When perovskite CaCsH3 in Pm-3m is calculated with PBE, the crystal density is 2.96 g/cm^3 and the cohesive energy per atom is 2.28 eV atom⁻¹.
When NiScGeH in P4/nmm is calculated with r2SCAN, the net magnetization is 0.14 μB/atom.
When KFeTe2 in C2/c is calculated with HSE06, the theoretical VBM–CBM gap is 1.35 eV.
When SnNbHfB in P-6m2 is calculated with r2SCAN, the net magnetization is 0.00 μB/atom.
When Mg5AsN2I in P4/mmm is calculated with PBE, the theoretical VBM–CBM gap is 0.42 eV.
When CsSrAs in P4/nmm is calculated with r2SCAN, the formation enthalpy is -1.01 eV atom⁻¹.
When Ba4S3Cl2 in R-3m is calculated with r2SCAN, the formation enthalpy is -2.56 eV atom⁻¹.
When MgSc2O4 in Cmcm is calculated with r2SCAN, the crystal density is 3.88 g/cm^3, the formation energy with respect to competing phases is 131 meV atom⁻¹ and the cohesive energy per atom is 6.49 eV atom⁻¹.
When EuIrGe2 in Cmcm is calculated with r2SCAN, the crystal density is 10.14 g/cm^3, the formation energy with respect to competing phases is 61 meV atom⁻¹, the cohesive energy per atom is 4.93 eV atom⁻¹ and the electronic DOS g(E_F) is 0.57 per eV per atom.
When MgLi2 in I4/mmm is calculated with r2SCAN, the average volume per atom is 20.3 Å³ per atom.
We ran PBE on V5B4S4 in P2/m and found that its net magnetization is 0.00 μB/atom.
When OsMg2LiH5 in I4mm is calculated with r2SCAN, the net magnetization is 0.00 μB/atom.
We ran r2SCAN+rVV10 on NiTeS in P21 and found that its net magnetization is 0.00 μB/atom.
In experiments on NaSbTe2 (alloy, Fm-3m), the band gap is 0.47 eV. When NaSbTe2 in Cc is calculated with HSE06, the theoretical VBM–CBM gap is 0.94 eV.
We ran PBE on CrZrOF5 in Cmcm and found that its average volume per atom is 16.2 Å³ per atom.
When SnGa2Rh5 in Pbam is calculated with r2SCAN, the theoretical VBM–CBM gap is 0.00 eV.
We ran PBE on VScGdB6 in Pmma and found that its formation enthalpy is -0.72 eV atom⁻¹.
When Al2PdCl8 (P21/c) is measured, the density is 2.36 g/cm³ (single crystal, X-ray density from cell, X-ray diffraction). We ran r2SCAN+rVV10 on Al2PdCl8 in P21/c and found that its crystal density is 2.51 g/cm^3, its formation energy with respect to competing phases is 48 meV atom⁻¹ and its cohesive energy per atom is 3.54 eV atom⁻¹.
We ran r2SCAN+U fit to orders, Monte Carlo on RuFeMg2O6 in R3 (transition: Curie) and found that its T_C (energy-mapping method) is 437 K.
When YbAu2In in Fm-3m is calculated with PBE, the formation enthalpy is -0.63 eV atom⁻¹.
We ran PBE on MgNd3 in Fm-3m and found that its formation enthalpy is 0.05 eV atom⁻¹.
When MoNbLaKO6 in C2/m is calculated with r2SCAN, the crystal density is 5.90 g/cm^3, the formation energy with respect to competing phases is 30 meV atom⁻¹ and the cohesive energy per atom is 6.21 eV atom⁻¹.
When RbF3 in C2/m is calculated with PBE0, the largest local moment is 0.51 μB and the magnetization is 0.13 T.
When VFe2MnO6 in R3 is calculated with r2SCAN, the average volume per atom is 10.0 Å³ per atom.
We ran r2SCAN on Ba3Li2NaF9 in P63/mmc and found that its crystal density is 5.16 g/cm^3, its formation energy with respect to competing phases is 35 meV atom⁻¹ and its cohesive energy per atom is 4.94 eV atom⁻¹.
When Zn2Si2BN5 in P21 is calculated with r2SCAN, the formation enthalpy is -0.90 eV atom⁻¹.
We ran r2SCAN on Cr2WSi6 in Fmmm and found that its net magnetization is 0.00 μB/atom.
When tetragonal VPbO3 (double counting: following, kelvin: 600) is calculated with PBEsol+DMFT at 600 K, paramagnetic, the DMFT bandgap E_g in the PM phase is 0.5 eV, the largest PM-state long-lived site magnetic moment along one axis calculated with DMFT is 1.0 μB and the largest equal-time local moment ⟨m_z²⟩^(1/2) from dynamical mean-field theory (DMFT) is 1.58 μB.
We ran r2SCAN on SnHgCs2 in P-62m and found that its average volume per atom is 50.8 Å³ per atom.
We ran PBE on ZrI2Cl2 in Cmmm and found that its crystal density is 3.46 g/cm^3, its formation energy with respect to competing phases is 64 meV atom⁻¹ and its cohesive energy per atom is 3.68 eV atom⁻¹.
We ran a study of an altermagnet's splitting in HSE06 (with r2SCAN's k-mesh correction) on CoFe2O2F4 in P42/mnm and found that its HSE06 mean altermagnetic band splitting is 0.104 eV.
When AlCoO4H2 in R-3m is calculated with HSE06, the theoretical VBM–CBM gap is 4.58 eV.